Computed values

crystal, symmetry, case, functional, remark, result, experiment
NbZr4N5, Immm, -, SevenNet-0 (machine-learned potential), -, Hill shear modulus 86.03 GPa; Young's modulus (Voigt–Reuss–Hill average) 233.8 GPa; ν_VRH 0.359; longitudinal sound velocity v_l (polycrystalline) 7.343 km s⁻¹; shear sound speed (polycrystalline) 3.445 km s⁻¹; Debye temperature from elastic constants 503.0 K, -
GaN, -, +1.5% biaxial strain in the (0001) plane, vdW-DF2, without LO-TO splitting, highest phonon wavenumber at q = 0 (without LO–TO splitting) 605 cm^-1, "unstrained GaN (P63mc): highest zone-centre phonon = 692 cm⁻¹ (300 K, inelastic x-ray scattering)"
MgSiO3, C2/m, +4.5% biaxial strain in the (001) plane, PBE, -, conduction-band effective mass 0.44 m_e, -
ZnSnO2, P4mm, -, rev-vdW-DF2, doubtful, conduction-band effective mass 0.54 m_e, -
cinnabar-phase CdTe, -, -1.5% biaxial strain in the (0001) plane, PBE, -, volume 31 A^3/atom, unstrained CdTe (F-43m): volume = 34.01 Å³/atom (diffraction)
Sc₄InBN₆, "P3m1, trigonal", -, r2SCAN, -, "calculated direct gap E_g,dir 1.104 eV", -
YSn₃, "Fm3̄m, cubic", on the lattice of YCd3, PBEsol, -, lowest zone-center optical phonon frequency (negative if imaginary) 116.8 cm^-1, -
WO3, P4/nmm, -1.5% biaxial strain in the (001) plane, PBEsol, -, elastic strain energy 9.515 meV per atom; direction-averaged in-plane stress σ_ip (positive for tension) -6.954 GPa, -
TaNbW₂, "F4̄3m, cubic", -, PBEsol, without LO-TO splitting, highest phonon wavenumber at q = 0 (without LO–TO splitting) 237 cm^-1, -
TiSi, Cmmm, started as Cmmm, SCAN, -, DOS near E_F (about ±0.2 eV) 0.501 states/eV per atom, -
CePbGa₂O₆, "R32, rhombohedral", -1.5% uniaxial strain along [0001], PBE, -, elastic strain energy 1.889 meV per atom; uniaxial tensile stress (negative in compression) -3.058 GPa, -
SnZrS4, P3m1, -, PBE+D3(BJ), -, ΔE_f -1.1 eV/atom, -
W3MoS8, -, "sheet, +2% uniaxial strain in its plane, at right angles to a shortest lattice vector", PBEsol, -, ionization potential (IP) 5.8 eV, -
Mo₂S₂SeTe, "Pm, monoclinic", -, PET-OMat-S (machine-learned potential), doubtful: it includes the strain energy of another functional's geometry, ΔE_f -0.6 eV/atom, -
HfTiW₂Mo₂, "Imm2, orthorhombic", -, PET-MAD-S 1.6 (machine-learned potential), -, lowest zone-center optical phonon frequency (negative if imaginary) 129.3 cm^-1, -
YPbPS, "P4/mmm, tetragonal", +2.4% biaxial strain in the (001) plane, r2SCAN, -, DOS near E_F (about ±0.2 eV) 0.055 states/eV per atom; elastic strain energy 16.04 meV per atom; direction-averaged in-plane stress σ_ip (positive for tension) 4.173 GPa, -